{"formula": "In9Ir2Sr", "sg": "P6/mmm", "case": "biaxially strained by -2.4% in the (11-20) plane", "xc": "MACE-MPA-0 (machine-learned potential)", "atomic volume [Å3/atom]": 24}
{"formula": "Nb8Ga", "sg": "I4/mmm", "xc": "PET-OMAD-S (machine-learned potential)", "atomic volume [Å3/atom]": 17}
{"formula": "A15 CoV3", "case": "uniaxially strained by +3% along [110]", "xc": "PET-OMat-S (machine-learned potential)", "atomic volume [Å3/atom]": 13}
{"formula": "AlCo5Cu", "sg": "I4mm", "case": "biaxially strained by +1.6% in the (001) plane", "xc": "HSE06", "remark": "doubtful: the cell isn't fully relaxed", "atomic volume [Å3/atom]": 12}
{"formula": "InPtTi6", "sg": "Pm-3", "case": "1.5 GPa", "xc": "HISS", "atomic volume [Å3/atom]": 16}
{"formula": "CuAu-ordered CuInS2", "sg": "P-4m2", "case": "+0.8% biaxial strain in the (001) plane", "xc": "HSE06", "atomic volume [Å3/atom]": 22, "experiment": "unstrained CuInS2 (I-42d): volume = 21.22 Å³/atom (diffraction)"}
{"formula": "BiCa2NaO5", "sg": "Immm", "xc": "PBEsol", "atomic volume [Å3/atom]": 15}
{"formula": "Al4CuGe2Sc", "sg": "R-3m", "xc": "r²SCAN", "atomic volume [Å3/atom]": 18}
{"formula": "Cd3Mg3S2Se4", "sg": "P3m1", "case": "uniaxially strained by -3% along [11-20]", "xc": "PET-OMAD-S (machine-learned potential)", "atomic volume [Å3/atom]": 26}
{"formula": "C2GeHf4Zn", "sg": "P-6m2", "xc": "mBEEF", "atomic volume [Å3/atom]": 16}
{"formula": "CrF6Ga", "sg": "R-3", "xc": "MACE-MPA-0 (machine-learned potential)", "atomic volume [Å3/atom]": 13}
{"formula": "CdCu2Se3SnTe", "sg": "Cm", "xc": "PET-OMAD-S (machine-learned potential)", "atomic volume [Å3/atom]": 25}
{"formula": "AuPt4Ti5", "sg": "P4/mmm", "xc": "EAM (force field)", "atomic volume [Å3/atom]": 16}
{"formula": "Al8CoPt2Ru5", "sg": "I4/mmm", "case": "biaxially strained by -2% in the (100) plane", "xc": "PBEsol", "atomic volume [Å3/atom]": 13}
{"formula": "GeNbSiZr", "sg": "Pmmm", "case": "biaxially strained by -0.5% in the (100) plane", "xc": "r²SCAN", "atomic volume [Å3/atom]": 17}
{"formula": "Mg6SnSSe6", "sg": "R3m", "xc": "SevenNet-0 (machine-learned potential)", "atomic volume [Å3/atom]": 21}
{"formula": "As2AuCs3K2", "sg": "R-3m", "xc": "PET-OMat-S (machine-learned potential)", "atomic volume [Å3/atom]": 38}
{"formula": "C5H8NO3PSe", "sg": "P21/c", "xc": "HSE06+D3", "atomic volume [Å3/atom]": 11}
{"formula": "B2 iron monosilicide", "case": "biaxially strained by +0.5% in the (111) plane", "xc": "LDA", "atomic volume [Å3/atom]": 10}
{"formula": "Sr2MgI6", "sg": "C2/m", "xc": "r²SCAN+D3(BJ)", "atomic volume [Å3/atom]": 42}
{"formula": "MnNi7", "sg": "I4/mmm", "xc": "MEAM (force field)", "atomic volume [Å3/atom]": 11}
{"formula": "BiO6Pb2Sc", "sg": "R-3", "case": "uniaxially strained by +1.5% along [0001]", "xc": "r²SCAN", "atomic volume [Å3/atom]": 14}
{"formula": "bismuth diselenide", "sg": "R-3m", "xc": "r²SCAN+D3(BJ)", "atomic volume [Å3/atom]": 27}
{"formula": "AlErSi2", "sg": "P-3m1", "xc": "HSE06", "atomic volume [Å3/atom]": 19}